Simulation summary

Formula & Space group & Theory & Remark & Result & observed \\
\hline
Ta2RhPt & P4/mmm & r2SCAN & - & shear modulus 112 GPa; Young's modulus 293 GPa; Poisson ratio 0.31; density 17.3 g/cm³; hydrostatic bulk modulus 263 GPa; universal anisotropy index 1.6 & - \\
Mg$_{2}$Co$_{12}$P$_{7}$ & P$\bar{6}$ & r2SCAN & - & permittivity at 633 nm (ε1) 1.5; permittivity at 633 nm (ε2) 24 & - \\
CsCl-type LaIn & - & r2SCAN & - & reflectance (450 nm) 57 %; reflectance (550 nm) 62 %; reflectance (633 nm) 56 %; reflectance (650 nm) 57 % & - \\
Y2Zn2Se & R-3m & r2SCAN & - & shear modulus 36.3 GPa; Young's modulus 94.0 GPa; Poisson ratio 0.29; density 5.82 g/cm³; hydrostatic bulk modulus 75.4 GPa; universal anisotropy index 0.85 & - \\
LaV$_{2}$Al$_{20}$ & Fd$\bar{3}$m & r2SCAN & - & volume 17 Å³/atom & volume 16.99 Å³/atom (293 K, diffraction) \\
SrCa$_{5}$Mg$_{2}$ & Immm & r2SCAN & - & elastic constant (C11) 23.9 GPa; elastic constant (C12) 13.7 GPa; elastic constant (C13) 12.1 GPa; elastic constant (C22) 32.8 GPa; elastic constant (C23) 15.1 GPa; elastic constant (C33) 32.0 GPa & - \\
Rh6Ga5Ge & Cmmm & r2SCAN & - & unscreened plasma energy of free electrons 5.31 eV; least unscreened plasma energy over polarisations 4.56 eV; lowest plasmon 19.96 eV; sunlight absorbed by an opaque piece 44 %; daylight through a 10 nm film 27 %; width of hyperbolic range 0.00 eV & - \\
ScMgZr2O & P4/mmm & r2SCAN & - & interband ε2 (3 eV) 13; interband ε2 (5 eV) 7.8 & - \\
Ac2Te2S & Cmc21 & r²SCAN+rVV10 & - & volume 36 Å³/atom & - \\
Ce$_{2}$Ru$_{2}$Pb & Cmmm & r2SCAN & - & mean Bader basin volume (Ce) 19.9 Å³; mean Bader basin volume (Ru) 20.3 Å³; mean Bader basin volume (Pb) 32.0 Å³ & - \\
Y4SiS3 & Pm-3m & r2SCAN & - & formation energy -2.0 eV/atom & - \\
SrCu$_{5}$Al$_{7}$ & Imm2 & r2SCAN & - & shear modulus 75.4 GPa; Young's modulus 182 GPa; Poisson ratio 0.21; density 5.01 g/cm³; hydrostatic bulk modulus 103 GPa; universal anisotropy index 0.09 & - \\
Sr2IrZn2 & C2/m & r2SCAN & - & elastic constant (C11) 57.4 GPa; elastic constant (C12) 27.0 GPa; elastic constant (C13) 23.9 GPa; elastic constant (C22) 73.5 GPa; elastic constant (C23) 40.6 GPa; elastic constant (C33) 81.7 GPa & - \\
RhCu$_{2}$Zn$_{4}$ & Cmmm & r2SCAN & - & bulk modulus 127 GPa & - \\
C$_{14}$H$_{12}$N$_{2}$NiO$_{2}$ & P2$_{1}$/c & r²SCAN+rVV10 & - & electron density of states mass 3.2 m_e; effective density of conduction states at 300 K 1.4e+20 per cm³; distance to the next conduction band 0.06 eV; hole mass 41 m_e; hole density of states mass 14 m_e; effective density of valence states at 300 K 1.3e+21 per cm³ & - \\
La$_{8}$Rh$_{3}$Ir & Cm & r2SCAN & elastically unstable & elastic constant (C11) 31.9 GPa; elastic constant (C12) 27.7 GPa; elastic constant (C13) 19.3 GPa; elastic constant (C22) 67.4 GPa; elastic constant (C23) 23.5 GPa; elastic constant (C33) 24.9 GPa & - \\
Rb$_{3}$Ce$_{3}$PuS$_{8}$ & R$\bar{3}$m & r²SCAN+rVV10 & - & volume 31 Å³/atom & - \\
K$_{6}$PaO$_{6}$ & R$\bar{3}$ & r2SCAN & - & electron density of states mass 10 m_e; effective density of conduction states at 300 K 8.2e+20 per cm³; distance to the next conduction band of its spin 2.86 eV; distance to the conduction bottom of the other spin 2.85 eV; hole mass 29 m_e; hole density of states mass 17 m_e & - \\
Y2Ni4GeP3 & P-4m2 & r2SCAN & - & formation energy -1.0 eV/atom & - \\
CeRb₃F₆ & P2₁/c, monoclinic & r²SCAN+U & - & net magnetic moment 0.1 μB/atom & - \\
K$_{2}$NaNpSe$_{4}$ & P2/m & r²SCAN+rVV10 shifted to the HSE06 gap & - & computed onset above band gap 0.24 eV; onset of direct absorption at 10 per μm 1.39 eV; direct absorption at 589 nm 9.6 per μm; efficiency of an ideal solar cell 0.5 μm thick by direct absorption 25.0 % & - \\
C$_{14}$H$_{18}$Cl$_{2}$N$_{6}$O$_{6}$Pd & P$\bar{1}$ & r²SCAN+rVV10 & - & bulk over shear modulus 2.54; longitudinal sound speed 3.27 km/s; transverse sound speed 1.66 km/s; mean sound speed 1.86 km/s; Debye temperature 256 K; minimum lattice thermal conductivity 0.78 W/(m K) & - \\
Mg$_{6}$Pd$_{3}$Ga & Cmc2$_{1}$ & r2SCAN & - & states at the Fermi level 0.29 per eV per atom & - \\
Ta$_{2}$CSeS & P3m1 & r²SCAN+rVV10 & - & field gradient Vzz (C) 0.07 ×10²¹ V/m²; field gradient's asymmetry (C) 0.00; field gradient Vzz (Se) -5.53 ×10²¹ V/m²; field gradient's asymmetry (Se) 0.00; field gradient Vzz (S) -2.12 ×10²¹ V/m²; field gradient's asymmetry (S) 0.00 & - \\